DFT results

Compound & Space group & experiment & Functional & Result \\
\hline
BaI2 & P-62m & BaI2 (Pnma): volume 42.18 Å³/atom (diffraction) & r²SCAN & volume 43 Å³ per atom \\
Ta2NbAu & P4/mmm & - & PET-OMat-S (machine-learned potential) & volume 18 Å³ per atom \\
Lu3Cu2AgO6 & C2/m & - & SevenNet-0 (machine-learned potential) & bulk modulus 113 GPa \\
ordered Mg$_{0.25}$Zn$_{0.75}$Se$_{0.25}$S$_{0.25}$Te$_{0.5}$ & No. 6 & - & GGA-PBEsol & bulk modulus 53 GPa \\